First-principles data

1. CsMg4SbAs2 (space group P4/mmm): DSH calculated smallest direct gap 1.810 eV
2. CsRb2CdF5 (space group Immm): r²SCAN0 calculated smallest direct gap 7.591 eV
3. RbMnSb (space group P4/nmm): evGW@r²SCAN calculated smallest direct gap 1.482 eV
4. Ba4PTe2Br (space group I4/mmm): PBEsol0 calculated smallest direct gap 2.255 eV
5. brookite (TiO2), +1.5% uniaxial strain along [100], other dimensions held: HSE06 calculated smallest direct gap 3.763 eV [expt.: unstrained TiO2 (brookite, Pbca): band gap = 3.2 eV]
6. C4H9PO4S (space group Pc): mBEEF calculated smallest direct gap 4.551 eV
7. C4H9NO4Se (space group Pc), +1.6% biaxial strain in the (001) plane: HSE06+D3(BJ) calculated smallest direct gap 5.315 eV, hole mass (harmonic mean over directions) 2.451 m_e
8. Mg6S5Te (space group R3): PBEsol calculated smallest direct gap 2.604 eV
9. HgI (space group I4/mmm), -2% biaxial strain in the (001) plane: HSE06+D3 calculated smallest direct gap 2.669 eV, energy relative to the unstrained cell 1.514 meV/atom, mean in-plane stress, positive in tension -0.448 GPa
10. ordered WSe0.25Te1.75 (space group P3m1): HSE06 calculated smallest direct gap 0.892 eV
11. Tl2SeCl4Br2 (space group I4/mmm), +3% biaxial strain in the (001) plane, other dimensions held: LDA calculated smallest direct gap 2.486 eV
12. Bi2YInO6 (space group Pc), +2.4% biaxial strain in the (001) plane, other dimensions held: HSE06 calculated smallest direct gap 4.281 eV
13. CuBiW2O8 (space group P1), at 10 GPa: evGW0@PBEsol calculated smallest direct gap 1.149 eV [expt.: CuBiW2O8 (P1) at ambient pressure: smallest direct gap = 1.95 eV (powder, optical absorption)]
14. LiGe2P3 (space group Imm2): r2SCAN calculated smallest direct gap 0.586 eV
15. BaCaAl4Se4Te4 (space group C222): HSE06 calculated smallest direct gap 3.309 eV
16. C11H7AuIN (space group P-1): HSE06+D3(BJ) calculated smallest direct gap 3.482 eV